When platinum monogermanide (Pnma, No. 62) (using the NiGe cell parameters) is calculated with PET-OMat-S (machine-learned potential), the lowest zone-center optical phonon frequency (negative if imaginary) is 88.38 cm⁻¹.
We ran r²SCAN on K2AuF4 (C2/m) and found that its density of states N(E) averaged over approximately EF ± 0.2 eV is 0.482 states/eV per atom.
We ran GGA-PBE on Ta₃VO₁₀ (P4̄, No. 81) (remark: doubtful) and found that its hole effective mass (harmonic mean over directions) is 1.717 mₑ.
When InAlPAs (Pmm2, No. 25) is calculated with SevenNet-l3i5 (machine-learned potential), the atomic volume is 25 A^3/atom.
When c-boron nitride (at a pressure of 6 GPa) is calculated with GGA-PBE, the theoretical minimum direct energy gap is 8.852 eV. When BN (hexagonal (layered), P63/mmc) is measured, the smallest direct gap is 6.42 eV (film, 300 K, photocurrent excitation spectroscopy).
When PbCdS₂ (P6̄m2, No. 187) is calculated with SCAN (remark: doubtful: it includes the strain energy of another functional's geometry), the formation enthalpy is -0.4 eV atom⁻¹.
When Hf₃ZrN₂ (Amm2, No. 38) ((100) biaxial strain, ε = +0.75%) is calculated with SevenNet-l3i5 (machine-learned potential), the E_strained − E_unstrained is 1.500 meV per atom and the average in-plane stress (tensile positive) is 2.024 GPa.
We ran WC on NbW₃Ge₂Si₆ (Cm, No. 8) and found that its density of states N(E) averaged over approximately EF ± 0.4 eV is 0.246 states/eV per atom.